First-principles data

Task: estimate the DFT-PBE result for ordered Hf0.5Zr0.5N (space group P-6m2).
Answer: cell parameter a 3.174 Å, lattice constant c 5.471 Å, density 10.36 g/cm³ and mean nearest-neighbour distance 2.281 Å

Task: estimate the rev-vdW-DF2 result for C1 Pb2 Si1 (space group Pmm2) (uniaxially strained by -1.2% along [001]).
Answer: cell parameter a 3.176 Å, b-axis length 3.588 Å, lattice constant c 8.190 Å, density 8.085 g/cm³, mean nearest-neighbour distance 2.244 Å and smallest first-neighbour distance of lead 2.421 Å

In the lab, GeTe (R3m) shows a = 4.173, c = 10.691 Å (300 K, diffraction) and a density of 6.2 g/cm³.
Task: estimate the DFT-r2SCAN result for alpha-GeTe (space group R3m).
Answer: cell parameter a 4.187 Å, lattice constant c 11.03 Å, density 5.956 g/cm³, mean nearest-neighbour distance 2.814 Å, smallest first-neighbour distance of germanium 2.814 Å and distance from Ge to its farthest first-shell neighbor 3.292 Å

Task: estimate the DFT-r2SCAN result for Ga1 In1 O3 (space group R32) (uniaxially strained by -1.5% along [0001]).
Answer: cell parameter a 5.300 Å, lattice constant c 13.72 Å, density 6.939 g/cm³, mean nearest-neighbour distance 2.026 Å, smallest first-neighbour distance of indium 2.088 Å and distance from In to its farthest first-shell neighbor 2.276 Å

Task: estimate the DFT-r2SCAN result for Al2 As1 Ga1 Sb2 (space group Imm2).
Answer: cell parameter a 4.255 Å, b-axis length 12.74 Å, lattice constant c 5.996 Å, density 4.518 g/cm³, mean nearest-neighbour distance 2.536 Å and smallest first-neighbour distance of gallium 2.527 Å

Q: What does DFT-PBEsol give for Zr4TiN5 (space group R-3m) (+1% biaxial strain in the (0001) plane)?
A: The cell parameter a is 3.211 Å, the lattice constant c is 38.49 Å, the density is 6.998 g/cm³, the mean nearest-neighbour distance is 2.244 Å, the smallest first-neighbour distance of zirconium is 2.260 Å and the distance from Zr to its farthest first-shell neighbor is 2.282 Å.

Q: What does DFT-PBEsol give for ordered Cd0.75Zn0.25Se (space group Cm) (-1% (010) biaxial strain)?
A: The cell parameter a is 15.49 Å, the b-axis length is 4.262 Å, the lattice constant c is 7.246 Å, the density is 5.636 g/cm³, the mean nearest-neighbour distance is 2.532 Å and the smallest first-neighbour distance of cadmium is 2.594 Å.

Task: estimate the PBE+U result for Au1 Ba2 O6 V1 (space group I4/mmm).
Answer: cell parameter a 5.901 Å and lattice constant c 7.986 Å

Task: estimate the PBE+U result for Al15 Eu4 Zr1 (space group R-3m).
Answer: cell parameter a 6.194 Å and lattice constant c 36.42 Å

Task: estimate the DFT-PBEsol result for Ni1 Pd1 Si2 (space group Pmn21) (uniaxially strained by +1.2% along [010]).
Answer: cell parameter a 3.359 Å, b-axis length 5.434 Å, lattice constant c 5.831 Å, density 6.905 g/cm³, mean nearest-neighbour distance 2.335 Å and smallest first-neighbour distance of silicon 2.332 Å

As measured, B1 Ni6 Si2 (P-62m) has a = 6.105, c = 2.875 Å (Fe2P type (C22)).
Task: estimate the DFT-PBEsol result for B1 Ni6 Si2 (space group P-62m).
Answer: cell parameter a 6.076 Å, lattice constant c 2.807 Å, density 7.758 g/cm³ and mean nearest-neighbour distance 2.212 Å

Q: What does DFT-PBEsol give for Al1 La2 Mn1 O6 (space group P4/mmm) (at a pressure of 8 GPa)?
A: The cell parameter a is 3.769 Å, the lattice constant c is 7.477 Å, the density is 7.127 g/cm³, the mean nearest-neighbour distance is 2.024 Å, the smallest first-neighbour distance of manganese is 1.884 Å and the distance from Mn to its farthest first-shell neighbor is 1.899 Å.